[HSEsol] zinc-blende BP (F-43m): mean atomic volume = 11.4 Å3/atom; vs experiment: volume 11.68 Å³/atom (diffraction)
[SCAN] MnP-type IrSi (Pnma): mean atomic volume = 13.9 Å3/atom; vs experiment: volume 13.99 Å³/atom (diffraction)
[optB88-vdW] layered perovskite O4RuSr2 (I4/mmm): mean atomic volume = 13.8 Å3/atom; vs experiment: volume 13.60 Å³/atom (diffraction)
[PBE0] B2 AlPd (Pm-3m): mean atomic volume = 14.2 Å3/atom
[r2SCANh] α-LiO4PZn: mean atomic volume = 11.9 Å3/atom; vs experiment: volume 11.97 Å³/atom (diffraction)
[r2SCAN, at 300 K with vibrations] epsilon-FeSi: mean atomic volume = 11.1 Å3/atom
[MACE-MPA-0 (a learned potential that was trained on PBE), at its own relaxed structure and not DFT's] B4La (P4/mbm): mean atomic volume = 11.2 Å3/atom; vs experiment: volume 11.21 Å³/atom (diffraction)
[optB88-vdW] Tb4GaSbS9 (Aea2): mean atomic volume = 22.2 Å3/atom; vs experiment: volume 21.94 Å³/atom (293 K, diffraction)
[RPBE] B3KO9Zn4 (P2/c): mean atomic volume = 13.9 Å3/atom; vs experiment: volume 12.70 Å³/atom (diffraction)
[RPBE] B20 AlPt (P213): mean atomic volume = 15.1 Å3/atom
[rVV10] cubic spinel CdCr2O4: mean atomic volume = 11.8 Å3/atom; vs experiment: volume 11.34 Å³/atom (diffraction)
[LDA] S3Th2 (Pnma): mean atomic volume = 22.0 Å3/atom; vs experiment: volume 23.61 Å³/atom (diffraction)
[vdW-DF-cx] OsGe2 (C2/m): mean atomic volume = 15.6 Å3/atom
[revPBE+D3] rhombohedral perovskite AlO3Pr: mean atomic volume = 10.8 Å3/atom; vs experiment: volume 10.78 Å³/atom (diffraction)
[PBEsol] vacancy-ordered double perovskite Cs2TeBr6 (Fm-3m): mean atomic volume = 35.8 Å3/atom; vs experiment: volume 35.71 Å³/atom (diffraction)
[rVV10] B3Cr5 (I4/mcm): mean atomic volume = 9.3 Å3/atom; vs experiment: volume 9.18 Å³/atom (diffraction)
[PBEsol] D024 HfPd3: mean atomic volume = 15.5 Å3/atom; vs experiment: volume 15.57 Å³/atom (diffraction)
[rev-vdW-DF2] B2O10Pb4S (P21/c): mean atomic volume = 14.8 Å3/atom; vs experiment: volume 14.55 Å³/atom (294 K, diffraction)
[BLYP] delafossite AgInO2 (R-3m): mean atomic volume = 16.0 Å3/atom; vs experiment: volume 14.63 Å³/atom (diffraction)
[PET-OMat (a learned potential that was trained on PBE), at its own relaxed structure and not DFT's] Au3Hf (Pmmn): mean atomic volume = 18.3 Å3/atom
[HSE06] MnO4Pb2 (P-421c): mean atomic volume = 15.3 Å3/atom; vs experiment: volume 14.98 Å³/atom (diffraction)
[B3LYP] Cl5Pb2Rb (P21/c): mean atomic volume = 35.0 Å3/atom
[MS2] CaP2Zn2 (P-3m1): mean atomic volume = 18.8 Å3/atom; vs experiment: volume 19.31 Å³/atom (diffraction)
[optB88-vdW] brannerite-type MgO6V2 (C2/m): mean atomic volume = 11.3 Å3/atom; vs experiment: volume 11.28 Å³/atom (diffraction)
[revPBE] trigonal LiNbO3: mean atomic volume = 11.2 Å3/atom; vs experiment: volume 10.62 Å³/atom (293 K, diffraction)
[PBEsol] Mn2Sc Laves phase: mean atomic volume = 13.4 Å3/atom
[PBE0] ClOTi (Pmmn): mean atomic volume = 19.2 Å3/atom; vs experiment: volume 17.06 Å³/atom (diffraction)
[r²SCAN] rock-salt SnTe (Fm-3m): mean atomic volume = 32.3 Å3/atom; vs experiment: volume 31.11 Å³/atom (diffraction)
[PBE+D3] S3Zr (P21/m): mean atomic volume = 20.3 Å3/atom
[LAK] Heusler GaNi2Ti: mean atomic volume = 13.0 Å3/atom; vs experiment: volume 12.71 Å³/atom (diffraction)
[PBE0] scheelite GeO4Zr: mean atomic volume = 10.4 Å3/atom; vs experiment: volume 10.41 Å³/atom (diffraction)
[PBE+U] Bi3FeMo2O12 (C2/c): mean atomic volume = 14.4 Å3/atom